ZrTi3Si2Ge2 in Pmm2 by PET-OMat-S (machine-learned potential) → average volume per atom 16.4 Å³ per atom
ordered Hg0.5Zn0.5S in P3m1, -2.4% (0001) biaxial strain by PBE+U → average volume per atom 22.7 Å³ per atom
GeTiO3 in Pm-3m by RPBE → average volume per atom 12.0 Å³ per atom
Sr2Ca2As2O in Cmm2, +2% (100) biaxial strain by PET-OMAD-S (machine-learned potential) → average volume per atom 25.2 Å³ per atom
ThWB4 in Cmmm by PBEsol → average volume per atom 11.1 Å³ per atom
rock-salt germanium monoselenide by SCAN → average volume per atom 22.0 Å³ per atom; vs lab value: GeSe (Pnma): volume 22.91 Å³/atom (diffraction)
Cd2Zn6SeS5Te2 in Cmm2, +1% (001) biaxial strain by PET-OMAD-S (machine-learned potential) → average volume per atom 23.2 Å³ per atom
ZrNbO4 in P-4m2 by PBEsol → average volume per atom 10.7 Å³ per atom